DFT results

With PBEsol+D3(BJ), we obtain for GaS [R-3m] a theoretical smallest direct gap of 1.671 eV. As measured, GaS (3-layer polytype, R-3m) has a band gap of 2.55 eV (film, room-temperature photoluminescence).
With r2SCAN, we obtain for cesium tin chloride (CsSnCl3) [#62] an electron effective mass of 0.86 m_e.
With GW (G0W0@LDA), we obtain for sodium yttrium bismuth oxide (Na2YBiO4) [#10] (at 5 GPa) a theoretical band gap of 3.58 eV.
With r2SCAN, we obtain for platinum cadmium oxide (Pt3CdO6) [#65] a formation energy of -0.84 eV/atom.
With PET-OMat-S (machine-learned potential), we obtain for intermetallic Pt5Au [#10] a highest zone-centre vibration of the computed cell of 179.9 cm⁻¹.
Calculations on cesium lithium gallium chloride (Cs2LiGaCl6) [#225] (at 1 GPa) with r2SCAN yield a lattice constant a of 10.02 Å, a density of 3.661 g/cm³, a mean distance to the nearest neighbour of 2.642 Å and a mean distance from the Ga site to its 6 nearest neighbours of 2.385 Å.
With r2SCAN, we obtain for NbV3Ni2 [Fmm2] (on the lattice of Ta3NbNi2) a density of states within about 0.2 eV of the Fermi level of 1.203 states/eV per atom.
Calculations on HfSnPtSe6 [R3] (+1.2% biaxial strain in the (0001) plane) with r2SCAN+rVV10 yield an energy relative to the unstrained cell of 2.645 meV/atom and a mean in-plane stress, positive in tension of 1.402 GPa.
Calculations on intermetallic AgAu2Al [#194] with HSE06 yield a theoretical band gap of 0.00 eV.
Calculations on intermetallic BaSrCuGa [#160] with r2SCAN yield a density of states within about 0.2 eV of the Fermi level of 0.814 states/eV per atom, a mean Fermi velocity of 2.449 10⁵ m/s, a Drude plasma energy (mean over directions) of 2.080 eV, a Drude plasma energy (in the basal plane) of 2.467 eV, a resistivity times mean free path, ρλ (mean over directions) of 51.29 10⁻¹⁶ Ω m² and a resistivity times mean free path, ρλ (in the basal plane) of 41.13 10⁻¹⁶ Ω m².
Calculations on ordered Mg0.5Cd0.5S [#166] with DD-PBE0 yield a theoretical band gap of 2.40 eV.
With PET-OMat-S (machine-learned potential), we obtain for tin molybdenum germanide (SnMoGe2) [#26] (in the SnPbGe2 lattice) (remark: without LO-TO splitting) a highest zone-center phonon of 226 cm-1.